Simulation summary

cubic trivanadium silicide
functional: rVV10
K0: 197 GPa
lab value: bulk modulus 176.37 GPa (298 K, adiabatic)

La3CuO2S3 (space group Pnma), on the r2SCAN structure
functional: PBE0
calculated energy gap: 2.53 eV

Cs2CdGe3S8 (space group P2_12_12_1, #19)
functional: SCAN
ΔHf: -0.82 eV per atom

corundum-type titanium sesquioxide
functional: HSE06+D3
a-axis lattice constant: 5.145 Å
cell length c: 13.400 Å
lab value: a = 5.149, c = 13.642 Å (corundum, 298 K)

Pb3(B3O7)(NO3) (space group Pnma, #62)
functional: PBE+D3
a-axis lattice constant: 10.444 Å
b-axis length: 8.089 Å
cell length c: 11.128 Å
lab value: a = 10.348, b = 7.891, c = 11.212 Å (293 K, diffraction, on the paper's own axes)

rock-salt titanium monocarbide
functional: HSE06
volume per atom: 10.0 Å³ per atom
lab value: volume 10.13 Å³/atom (diffraction)

MnP-type platinum monogermanide
functional: r2SCAN
volume per atom: 16.4 Å³ per atom
lab value: volume 16.14 Å³/atom (diffraction)

YAu3 (space group Pmmn, #59)
functional: r2SCAN0
a-axis lattice constant: 4.989 Å
b-axis length: 6.244 Å
cell length c: 5.071 Å